CaC2N2Se2 in C2/c; GGA-PBEsol; heat of formation: -0.25 eV per atom
triclinic Al3Ga5C2O8 in P1; LDA; heat of formation: -1.87 eV per atom
cubic LiYCu4 in F-43m; MACE-MPA-0 (machine-learned potential); heat of formation: -0.19 eV per atom
rhombohedral Zr3C in R-3c; MACE-MPA-0 (machine-learned potential); heat of formation: -0.41 eV per atom
tetragonal Zr2Co in I4/mcm; GGA-PBEsol; heat of formation: -0.29 eV per atom; vs observed: formation enthalpy -79.3 kJ/mol (by direct synthesis calorimetry)
orthorhombic In4N2AsSb in Pmm2; r²SCAN; heat of formation: 0.08 eV per atom
monoclinic Ag2In4Ni2Bi3Sb in C2; GGA-PBEsol; heat of formation: 0.03 eV per atom
monoclinic RbVBr6 in C2/m; vdW-DF-cx (remark: doubtful: it includes the strain energy of another functional's geometry); heat of formation: -1.17 eV per atom
tetragonal AgGaSiSe4 in I-4; r²SCAN+D3(BJ) (remark: doubtful: it includes the strain energy of another functional's geometry); heat of formation: -0.52 eV per atom
rhombohedral BaIrNiAu in R3m; LDA; heat of formation: -0.11 eV per atom
rhombohedral Al4BSb5 in R3m; LAK (remark: doubtful: it includes the strain energy of another functional's geometry); heat of formation: 0.00 eV per atom
orthorhombic VW2MoSi8 in Pmmm; GGA-PBEsol; heat of formation: -0.51 eV per atom
CaAgRhH6 in F-43m; PET-OMAD-S (machine-learned potential); heat of formation: -0.36 eV per atom
orthorhombic TaNb3AsN3 in Pmm2; LDA (remark: doubtful: it includes the strain energy of another functional's geometry); heat of formation: -1.09 eV per atom
rhombohedral ordered In0.8Al0.2N in R3m; PET-OMAD-S (machine-learned potential); heat of formation: -0.23 eV per atom
triclinic Na2YAuI5Br in P1; LDA (remark: doubtful: it includes the strain energy of another functional's geometry); heat of formation: -1.37 eV per atom
tetragonal Ca2RhLiN in P4/mmm; SG4; heat of formation: -0.43 eV per atom
cubic BaSnF6 (barium hexafluorostannate) in Fm-3m; LDA; heat of formation: -3.27 eV per atom
orthorhombic BeGePAs in I2_12_12_1; LDA (remark: doubtful: it includes the strain energy of another functional's geometry); heat of formation: -0.21 eV per atom
tetragonal LaMnSi3 in I4mm; r²SCAN; heat of formation: -0.37 eV per atom
Cu2ZnGeSe3Te in Cm; SCAN (remark: doubtful: it includes the strain energy of another functional's geometry); heat of formation: -0.33 eV per atom
monoclinic Sr2GeO4 (strontium orthogermanate) in P2_1/m; AM05; heat of formation: -2.48 eV per atom
BaTiMnBi2O in Pmmm; r²SCAN (remark: doubtful); heat of formation: -1.18 eV per atom
rhombohedral Ca2Zn3Si in R-3m; GGA-PBEsol; heat of formation: -0.31 eV per atom
orthorhombic CaAg3Al2 in Cmmm; LDA; heat of formation: -0.33 eV per atom
orthorhombic VRu5 in Cmmm; MACE-MPA-0 (machine-learned potential); heat of formation: 0.00 eV per atom
cubic MgCu4In in F-43m; PET-OMAD-S (machine-learned potential); heat of formation: -0.12 eV per atom
layered LiRhO2; GGA-PBEsol; heat of formation: -1.28 eV per atom
hexagonal Ba3Pb3Sr2Ta4O18 in P-6; LDA (remark: doubtful: it includes the strain energy of another functional's geometry); heat of formation: -2.88 eV per atom
tetragonal CaAgAl6 in P4/mmm; AM05 (remark: doubtful: it includes the strain energy of another functional's geometry); heat of formation: -0.08 eV per atom
rhombohedral CdZn4SSe4 in R3m; MACE-MPA-0 (machine-learned potential); heat of formation: -0.70 eV per atom
rhombohedral KLi2Sb in R-3m; GGA-PBEsol; heat of formation: -0.57 eV per atom